DFT results

tetragonal CsNaHgSe2 (space group I-4m2) was studied in GGA-PBEsol, where its atomic volume equals 30 Å³/atom.

monoclinic In4Al2NSb3As2 (space group Pm) was studied in mBEEF (remark: doubtful: it includes the strain energy of another functional's geometry), where its ΔEf equals -0.1 eV atom⁻¹.

hexagonal gallium(III) phosphide ((10-10) plane strained biaxially by +0.75%) was studied in r2SCAN+D3(BJ)-ATM, where its calculated direct band gap equals 1.752 eV. Experiment gives GaP (P63mc) a band gap of 2.19 eV (nanostructure, film, 10 K, photoluminescence excitation).

Ga2AlAs3 (space group P31m) was studied in r²SCAN, where its crystal density equals 4.748 g/cm³, its mean NN distance equals 2.453 Å, its a-axis lattice constant equals 6.925 Å, its c lattice constant equals 6.589 Å and its mean As-site bond distance (CN = 4) equals 2.456 Å.